{"compound": "Ca3 Cu4 Sr1", "space_group": "P3m1", "system": "uniaxial strain ε = +1% along [1-100]", "method": "DFT-r2SCAN", "cell volume per atom [A^3/atom]": 27.7}
{"compound": "Ir1 Na1 S2", "space_group": "P-3m1", "method": "DFT (LDA)", "cell volume per atom [A^3/atom]": 17.2}
{"compound": "Br2 Cl4 Cs1 Ir1 Rb1", "space_group": "I-4m2", "system": "biaxially strained by +1.2% in the (001) plane", "method": "GAM", "cell volume per atom [A^3/atom]": 32.0}
{"compound": "Al3 As4 In3 P2", "space_group": "P3m1", "method": "DFT-r2SCAN", "cell volume per atom [A^3/atom]": 24.7}
{"compound": "zinc sulphide", "space_group": "P3m1", "method": "DFT-PBEsol", "cell volume per atom [A^3/atom]": 19.2, "experimental value": "ZnS (8-layer polytype, P63mc): volume 19.71 Å³/atom (diffraction)"}
{"compound": "Ge2 U1 Zn2", "space_group": "I4/mmm", "method": "DFT-r2SCAN", "cell volume per atom [A^3/atom]": 18.5}
{"compound": "Al3 B2 Sb5", "space_group": "I-4m2", "method": "DFT-PBEsol", "cell volume per atom [A^3/atom]": 24.4}
{"compound": "zircon gadolinium vanadate", "system": "uniaxial strain ε = -2.4% along [001]", "method": "MACE-MPA-0+D3(BJ) (machine-learned potential)", "cell volume per atom [A^3/atom]": 13.9, "experimental value": "unstrained GdVO4 (I41/amd): volume 13.86 Å³/atom (293 K, diffraction)"}
{"compound": "AsPTe3", "space_group": "C2/m", "method": "r2SCAN+D4+SOC", "cell volume per atom [A^3/atom]": 27.4}
{"compound": "Ge2 Se1 Te1", "space_group": "P4/mmm", "system": "uniaxial strain ε = +0.5% along [110]", "method": "DFT (LDA)", "cell volume per atom [A^3/atom]": 23.1}
{"compound": "germanium selenide", "space_group": "Pmma", "method": "rev-vdW-DF2", "cell volume per atom [A^3/atom]": 29.5, "experimental value": "GeSe (Pnma): volume 22.57 Å³/atom (diffraction)"}
{"compound": "Ag2CdGeSSe3", "space_group": "Cm", "method": "DFT-r2SCAN", "cell volume per atom [A^3/atom]": 25.5}
{"compound": "TiNi3SiGe", "space_group": "P-6m2", "system": "at 2 GPa", "method": "DFT-r2SCAN", "cell volume per atom [A^3/atom]": 12.3}
{"compound": "bromine", "space_group": "I4/mmm", "method": "rev-vdW-DF2", "cell volume per atom [A^3/atom]": 28.8, "experimental value": "Br (Cmce): volume 32.57 Å³/atom (123 K, diffraction)"}
{"compound": "Mg1 Pb1 Se2", "space_group": "P4/mmm", "method": "DFT-r2SCAN", "cell volume per atom [A^3/atom]": 23.4}
{"compound": "Ag2 Nb1 Ta3 W2", "space_group": "Pmm2", "system": "under 12 GPa", "method": "DFT-r2SCAN", "cell volume per atom [A^3/atom]": 16.4}
{"compound": "HfSe2", "space_group": "Pnma", "method": "PET-MAD-S 1.6 (machine-learned potential)", "cell volume per atom [A^3/atom]": 20.7}
{"compound": "Al5 Bi3 P2", "space_group": "Imm2", "method": "DFT-r2SCAN", "cell volume per atom [A^3/atom]": 26.8}
{"compound": "SnPb7Se4Te4", "space_group": "Pm", "method": "r2SCAN+rVV10", "cell volume per atom [A^3/atom]": 31.3}
{"compound": "Pd3 Y2 Zn1", "space_group": "P4/mmm", "system": "biaxially strained by -1% in the (001) plane", "method": "DFT (LDA)", "cell volume per atom [A^3/atom]": 17.7}
{"compound": "As1 B4 Ga2 In2 P7", "space_group": "P1", "system": "P1 site ordering, fraction of unlike pairs = 26%", "method": "DFT-HSE06", "cell volume per atom [A^3/atom]": 16.7}
{"compound": "Cd1 O3 Zn2", "space_group": "I-4m2", "method": "AM05", "cell volume per atom [A^3/atom]": 13.2}
{"compound": "In2 N1 Zr6", "space_group": "P4/mmm", "system": "uniaxial strain ε = +1% along [110]", "method": "DFT-PBEsol", "cell volume per atom [A^3/atom]": 19.5}
{"compound": "B8 Cr1 W1", "space_group": "Pmn21", "method": "DFT-PBEsol", "cell volume per atom [A^3/atom]": 7.9}